Computed values

DFT (PBE) run on NiH (Fm-3m) finished: lattice constant a = 3.722 Å, density = 7.690 g/cm³, mean distance to the nearest neighbour = 1.861 Å, shortest distance between two atoms = 1.861 Å [observed: a = 3.725 Å (β, fcc)]
DFT-LDA run on Al2GaF9 (P-3m1) finished: formation energy = -3.42 eV/atom
r2SCAN meta-GGA run on WGeSi (Cm), Al substituting for Ge (Al_Ge) (site 2 of 5), 1 out of 15 finished: substitution energy = -0.88 eV
AM05 run on HfTiO4 (P21), (100) surface, 14.6 Å film finished: ionization potential = 7.14 eV
AM05 run on rock-salt rubidium fluoride, (001) slab, 11.5 Å slab finished: surface energy = 0.18 J/m2
r2SCAN meta-GGA run on wurtzite cadmium monosulfide (P63mc), (11-20) slab, 10.5 Å slab finished: ionization potential = 6.34 eV [observed: CdS (P63mc): ionisation energy 7.21 eV]
DFT-LDA run on WMoS2Se2 (P3m1), Nb substituting for W (Nb_W), 1 out of 4 finished: calculated widest gap near the Fermi level = 0.356 eV, calculated gap between filled and empty levels = 0.000 eV [observed: WMoS2Se2 (alloy, P63/mmc): optical gap 1.74 eV (nanostructure, UV-Vis absorbance)]
DFT (PBE) run on YNi2B2C (yttrium nickel borocarbide) (I4/mmm), (100) slab, 3.5 Å slab finished: surface energy = 2.06 J/m2
r2SCAN meta-GGA run on CrCo2Si (Fm-3m), Mn substituting for Cr, 1 in 8 finished: density of states within about 0.4 eV of the Fermi level = 0.417 states/eV per atom, spin polarisation near the Fermi level = 96.77 %, net spin moment of the cell = 33 μB, largest spin moment on one atom = 3.202 μB
DFT (PBE) run on VSnS4, sheet finished: magnetic moment = 0.12 μB/atom
r2SCAN+D3(BJ) run on BiSbTe3 (P2/m), 2D sheet, number of layers: 1 finished: ionization potential = 5.25 eV
r2SCAN+D3(BJ) run on Mo2SSe3 (P-3m1), Sn substituting for Mo (Sn_Mo) (next to 3 S and 3 Se), 1 out of 12 (remark: doubtful: the moment doesn't fit the electron count, so bands are partly filled on this k-mesh) finished: net spin moment of the cell = 0.981 μB, largest spin moment on one atom = 0.337 μB
PBE0@PBE run on InAl2GaAs3Sb (Cm) finished: calculated smallest direct gap = 1.856 eV
MACE-MPA-0+D3(BJ) (machine-learned potential) run on In3NPAs (Cm) finished: lowest optical phonon at the zone centre (negative if imaginary) = 58.90 cm⁻¹
SevenNet-0 (machine-learned potential) run on SnGe3 (R3m) finished: formation energy = 0.04 eV/atom
DFT (PBE) run on Fe2P-type Pd2Ge finished: volume = 15.4 Å³/atom
r2SCAN meta-GGA run on InAl2AsSb2 (P3m1), (11-20) slab, 6.6 Å slab finished: ionization potential = 5.17 eV
PET-OMat-S (machine-learned potential) run on Fe3NiB2 (Fmm2) finished: volume = 9.0 Å³/atom
DFT (PBE) run on NaLiTaNbO6 (R3), Ni substituting for Li (Ni_Li), 1 out of 4 finished: calculated widest gap near the Fermi level = 1.070 eV, calculated gap between filled and empty levels = 0.000 eV
HSE06@PBE run on B3AlN4 (P3m1), (11-20) slab, 6.7 Å slab finished: ionization potential = 6.22 eV
DFT-LDA run on InGaS2 (R3m), sheet, 2 layers finished: calculated band gap = 1.39 eV
PBE+D3(BJ) run on beta-anhydrous magnesium chloride, 2D sheet, 3 layers thick (remark: doubtful) finished: mean spacing of the layers = 5.850 Å
HSE06@PBE run on WSSe (C2/m), 2D sheet, 2 layers thick finished: calculated band gap = 1.77 eV [observed: WSSe (P3m1): optical gap 1.9 eV (film, 1 layer, 0 K, photoluminescence)]
AM05 run on PdAu (R-3m) finished: density of states within about 0.2 eV of the Fermi level = 0.647 states/eV per atom, mean Fermi velocity = 5.171 10⁵ m/s
PW91 run on beta-manganese(IV) oxide (P42/mnm), (001) slab, 5.7 Å slab (remark: not the ground state; doubtful: it includes the strain energy of another functional's geometry) finished: surface energy = 1.47 J/m2
HSE06 hybrid DFT run on B4AlNSb4 (Cm), neutral Al antisite on the B site (Al_B) (site 3 of 4), 30-atom host supercell finished: calculated gap between filled and empty levels = 0.165 eV
DFT (PBEsol) run on HfTiN2 (P4/mmm), (110) surface, 4.4 Å film finished: density of states within about 0.2 eV of the Fermi level = 0.520 states/eV per atom
DFT (PBEsol) run on Co3Ir (Pm-3m) (remark: doubtful) finished: energy of mixing from Ir and Co in the Fm-3m structure = 29.99 meV/atom
PBE+D3 run on GaB2P3 (Cmc21), Si substituting for B (Si_B) (site 2 of 2), 25% Si doping finished: calculated gap between filled and empty levels = 0.000 eV
DFT (PBE) run on Si5Ge3 (P-43m) finished: volume = 21.7 Å³/atom
DFT (PBE) run on NiCu5 (C2/m), (010) slab, 7.5 Å slab (remark: doubtful: it includes the strain energy of another functional's geometry) finished: surface energy = 1.61 J/m2
DFT (PBE) run on SrHfO3 (strontium hafnium oxide) (P4/mbm) finished: volume = 13.9 Å³/atom